Calculated properties

Al2PSb (P3m1) (uniaxial strain ε = -3% along [11-20]) was studied in PET-OMat-S (machine-learned potential), where its average volume per atom equals 24.8 Å^3/atom.
Within PBEsol+DMFT, Sn2NiAuPd (P3m1) is found to have a highest long-lived on-site d-electron moment in the paramagnetic (PM) phase of 0.074 μ_B, a maximum equal-time d-shell moment of 0.957 μ_B and a quasiparticle mass enhancement of 1.175.
Bi4PtPd3La4 (P-43m) was studied in DFT (PBEsol), where its shear modulus (VRH average) equals 36.25 GPa, its polycrystalline Young's modulus (Hill) equals 94.73 GPa, its stiffness matrix element C11 equals 143.9 GPa, its stiffness matrix element C12 equals 50.59 GPa, its stiffness matrix element C44 equals 30.58 GPa and its Poisson's ratio (Voigt–Reuss–Hill average) equals 0.307.
Within DFT (PBEsol), Lu4Ba3O9 (R3) (uniaxial strain ε = +0.75% along [1-100]) (remark: without LO-TO splitting) is found to have a maximum zone-center phonon frequency (no LO-TO splitting) of 668 cm⁻¹.
HfMg2O4 (C2/m) was studied in r2SCAN+D3(BJ), where its direction-averaged optical dielectric constant equals 3.202 and its orientationally averaged refractive index in the long-wavelength limit equals 1.789.
Cd2Hg2ZnSe5 (Cm) (+1.5% biaxial strain in the (001) plane, other dimensions held) was studied in Stillinger-Weber (force field) (remark: without LO-TO splitting), where its maximum zone-center phonon frequency (no LO-TO splitting) equals 294 cm⁻¹.
Within DFT (r2SCAN), LiMgInO3 (Imm2) is found to have an average volume per atom of 10.2 Å^3/atom.
3C-SiC (F-43m) was studied in DFT (PBEsol), where its average volume per atom equals 10.3 Å^3/atom. In experiments on it, the volume is 10.35 Å³/atom (diffraction).
Within PET-MAD-S 1.6 (machine-learned potential), Sn2Cu2Ca (C2/m) is found to have a lowest optical-branch frequency at the BZ center (negative for an imaginary mode) of 88.60 cm⁻¹.
Within rMS-RPBEl, GaAlIn2S4 (I-42m) is found to have a formation energy per atom of -0.65 eV/atom.
Within DFT (PBEsol), LiFeF6 (R-3) is found to have a lowest optical-branch frequency at the BZ center (negative for an imaginary mode) of 81.71 cm⁻¹.
PbMg2Se4 (I-42m) was studied in PET-OMat-S (machine-learned potential), where its shear modulus (VRH average) equals 10.90 GPa, its polycrystalline Young's modulus (Hill) equals 27.64 GPa, its stiffness matrix element C11 equals 26.70 GPa, its stiffness matrix element C12 equals 12.01 GPa, its stiffness matrix element C13 equals 18.24 GPa and its stiffness matrix element C33 equals 33.88 GPa.